Computed values

Compound; Symmetry; Case; Functional; Remark; Result; experimental value
BaV2O5(SeO3); Pnma, #62; -; optB88-vdW; -; "a 13.919 Å; lattice parameter b 5.412 Å; lattice parameter c 9.004 Å"; a = 13.929, b = 5.379, c = 8.985 Å (296 K, diffraction, on the paper's own axes)
pyrochlore Y2Ti2O7; Fd-3m; -; revTPSS; -; "elastic constant C33 342 GPa; elastic constant C44 101 GPa; elastic constant C66 101 GPa"; C44 = 97.2 GPa (at room temperature, by resonant ultrasound spectroscopy, on a single crystal)
orthorhombic antimony(III) selenide; -; -; MS2; without LO-TO splitting; top zone-centre optical mode 228 cm-1; highest zone-centre phonon = 213 cm⁻¹ (at 300 K, by Raman spectroscopy, on a single crystal)
NaCl (common salt); -; -; hybrid DFT (HSE06); -; zone-center transverse-optic mode frequency ωTO 157 cm-1; zone-centre TO phonon = 164 cm⁻¹ (300 K, reststrahlen frequency)
chalcopyrite silver aluminum disulfide; -; with r2SCAN cell and atomic positions; B3LYP; -; calculated band gap 3.52 eV; band gap = 3.13 eV (chalcopyrite)
HoAu2; I4/mmm, #139; -; vdW-DF3-opt2; -; heat of formation -0.93 eV/atom; -
B-type samarium(III) oxide; -; -; hybrid DFT (HSE06); 4f levels left out; calculated smallest direct band-gap energy Eg,dir 5.40 eV; Sm2O3 (B-form, C2/m): optical gap = 5.04 eV (film, 298 K, UV absorption edge)
beta-magnesium molybdate; C2/m, #12; -; DFT-PBE; -; heat of formation -2.32 eV/atom; formation enthalpy = -1400.4 kJ/mol, or -2.419 eV/atom (monoclinic, 298 K)
CsCl-type TiCo; -; -; HSE06+D3; -; cell volume per atom 13.0 Å³/atom; -
Mn2SiO4; Pnma; -; r2SCAN+rVV10; in its own antiferromagnetic order; net magnetic moment μ 0.00 Bohr magnetons per atom; -
CdMoTeO6 (cadmium telluromolybdate); P-42_1m, #113; -; DFT-PBE; -; heat of formation -1.50 eV/atom; -
GdAg2; I4/mmm, #139; -; hybrid DFT (HSE06); in its own antiferromagnetic order; net magnetic moment μ 0.00 Bohr magnetons per atom; -
α-dicobalt silicide; -; -; DFT (LDA); -; heat of formation -0.58 eV/atom; formation enthalpy = -27.6 kcal/mol, or -0.399 eV/atom (Co2Si type, orthorhombic)
wurtzite CdSe; P63mc; -; PBEsol, at 300 K with vibrations, on the crystal relaxed again in that; -; cell volume per atom 28.3 Å³/atom; volume = 28.05 Å³/atom (diffraction)
alpha-ZrSi; Pnma; -; hybrid DFT (HSE06); -; cell volume per atom 17.5 Å³/atom; volume = 17.41 Å³/atom (diffraction)
Mg10Si3O14(OH)4; Pnn2, #34; -; revTPSS; -; "shear modulus of a randomly oriented polycrystal 93.2 GPa; isotropic modulus of elasticity E 230 GPa; Poisson's ratio (polycrystalline average) 0.235; elastic constant C11 265 GPa; elastic constant C12 68.2 GPa; elastic constant C13 91.2 GPa"; Mg10Si3O14(OH)4 (superhydrous B, Pnnm): shear modulus = 96.99 GPa (Hill average of single-crystal elastic constants), Poisson's ratio = 0.24 (Hill average of single-crystal elastic constants)
cubic double perovskite Ba2YbTaO6; -; -; HSEsol; -; calculated band gap 4.96 eV; -
orthorhombic lead hafnium oxide; Pbam, #55; -; hybrid DFT (HSE06); -; "elastic constant C33 255 GPa; elastic constant C44 78.0 GPa; elastic constant C66 83.8 GPa"; -
Cr2AlC MAX phase; P63/mmc; -; r2SCAN+D3; -; "local spin moment on Cr 1.27 μ_B; local spin moment on C 0.09 μ_B"; -
NaAsS2; P21/c; on the r2SCAN structure; G0W0 and the Bethe-Salpeter equation, for the lowest exciton, which may be dark or indirect; -; calculated optical (excitonic) gap 2.24 eV; band gap = 2.23 eV
zincochromite (zinc chromite); -; -; BLYP; -; cell volume per atom 10.9 Å³/atom; volume = 10.32 Å³/atom (298 K, diffraction)
δ-NaAsSe2; -; -; vdW-DF-cx; -; "a 5.798 Å; lattice parameter b 24.148 Å; lattice parameter c 11.821 Å"; a = 5.83, b = 24.27, c = 11.82 Å (diffraction, on the paper's own axes)
LaFe4Sb12; Im-3; -; BLYP; -; a 9.410 Å; a = 9.139 Å (filled skutterudite)
SbSBr (antimony sulfide bromide); Pnma, #62; -; hybrid DFT (HSE06); -; calculated band gap 2.48 eV; band gap = 2.22 eV